Simulation summary

Task: estimate the r2SCAN result for CsGeO6I (P312) (remark: without LO-TO splitting).
Answer: highest-frequency Γ mode without LO–TO splitting 710 cm-1

Task: estimate the PET-OMat-S (machine-learned potential) result for wolframite-type nickel molybdate (-1.2% uniaxial strain along [100]) (remark: not the ground state).
Answer: softest optical mode frequency at q = 0 (negative if unstable) 111.4 cm-1

Q: What does WC give for RbK2LaBr6 (R3)?
A: The calculated band gap Eg is 4.01 eV.

Task: estimate the vdW-DF3-opt1 result for Bi2BrLaO4 (P4/mmm) (+1.6% uniaxial strain along [100]).
Answer: calculated direct gap Eg,dir 1.484 eV

Task: estimate the PET-OMat-S (machine-learned potential) result for spinel magnesium orthogermanate (+2% biaxial strain in the (001) plane, other dimensions held).
Answer: energy difference ΔE with respect to the unstrained lattice 8.750 meV/atom and average in-plane stress (tensile positive) 6.429 GPa

Task: estimate the r2SCAN result for MnAg2SnTe4 (I-42m).
Answer: softest optical mode frequency at q = 0 (negative if unstable) 31.73 cm-1

Task: estimate the r2SCAN result for ordered Mg0.8Zn0.2S (R-3m).
Answer: mean atomic volume 17.3 A^3/atom

Q: What does HSE06 give for Al2IrPt2 (P-3m1) (at 20 GPa) (remark: without LO-TO splitting)?
A: The highest-frequency Γ mode without LO–TO splitting is 414 cm-1.

Task: estimate the SevenNet-0+D3(BJ) (machine-learned potential) result for pyrophyllite dehydroxylate (Al2O11Si4) (+0.75% biaxial strain in the (001) plane).
Answer: energy difference ΔE with respect to the unstrained lattice 1.241 meV/atom and average in-plane stress (tensile positive) 2.052 GPa

Task: estimate the LAK result for AgPtZn2 (P4/mmm) (remark: doubtful: it includes the strain energy of another functional's geometry).
Answer: formation enthalpy -0.26 eV per atom

Q: What does r2SCAN give for HgMgP4PbSn (I-4)?
A: The mass density is 5.396 g/cm^3, the avg. NN distance rNN is 2.545 Å, the length of lattice vector a is 5.938 Å, the c-axis lattice parameter is 11.78 Å, the mean bond length at the Sn site for 4-fold coordination is 2.524 Å and the mean bond length at the Pb site for 4-fold coordination is 2.621 Å.

Q: What does HSE06 give for CdSeTeZn (R3m) (+1.6% biaxial strain in the (10-10) plane)?
A: The calculated direct gap Eg,dir is 1.442 eV.

Q: What does DD-r²SCANH give for alpha-AgGaO2 (R-3m)?
A: The calculated direct gap Eg,dir is 3.912 eV.
In experiments on AgGaO2 (Pna21), the band gap is 2.2 eV (powder).

Task: estimate the GAM result for N4NbV3 (Pmm2) (on the lattice of Ta3NbN4).
Answer: DOS near EF (about ±0.2 eV) 0.155 states/eV per atom

Task: estimate the PBEsol result for AgCu2Pd3 (P-3m1) (remark: without LO-TO splitting).
Answer: highest-frequency Γ mode without LO–TO splitting 253 cm-1

Q: What does HSE06 give for As4BeSi2Zn (I-4)?
A: The mean atomic volume is 20.2 A^3/atom.

Q: What does SevenNet-0 (machine-learned potential) give for rutile VO2 (P42/mnm) (+1.5% biaxial strain in the (110) plane) (remark: without LO-TO splitting)?
A: The highest-frequency Γ mode without LO–TO splitting is 570 cm-1.
In the lab, unstrained VO2 (low-temperature phase, P21/c) shows a highest zone-centre phonon of 710 cm⁻¹ (infrared-active, E perpendicular to a_m, infrared spectroscopy).

Q: What does PET-OMat-S+D3(BJ) (machine-learned potential) give for SeO2 (selenium dioxide) (C2/c)?
A: The softest optical mode frequency at q = 0 (negative if unstable) is 98.03 cm-1.

Task: estimate the HSE06 result for CsLi2RbS2 (P4mm).
Answer: calculated direct gap Eg,dir 3.798 eV

Task: estimate the PBEsol result for pyrite-type GeN2.
Answer: mean atomic volume 8.6 A^3/atom

Q: What does PET-OMAD-S (machine-learned potential) give for Al4As3InP2 (Imm2)?
A: The G_VRH is 34.81 GPa, the E_VRH is 89.61 GPa, the Poisson's ratio from the Hill-averaged bulk and shear moduli is 0.287, the empirically predicted hardness HV is 5.256 GPa, the vL (polycrystal) is 5.607 km/s and the transverse acoustic velocity vT in polycrystalline form is 3.064 km/s.

Q: What does PBEsol give for CdO6PbTe (P312)?
A: The bulk elastic modulus is 109 GPa.

Task: estimate the r²SCAN+SOC result for NbRu2 (I4/mmm) (on the lattice of MoRu2).
Answer: DOS near EF (about ±0.2 eV) 0.834 states/eV per atom and average band velocity magnitude at EF 4.259 10⁵ m/s

Task: estimate the HISS result for CrF6Fe (R-3) (remark: not the ground state).
Answer: hole conductivity effective mass (directional harmonic mean) 3.923 m_0, G_VRH 38.51 GPa, E_VRH 75.01 GPa, frequency of the highest optical mode at Γ in the computed cell 687.9 cm-1, highest spin moment of any atom 4.344 μ_B and ΔH_mix relative to CrF3 (R-3c) and FeF3 (R-3c) -9.148 meV/atom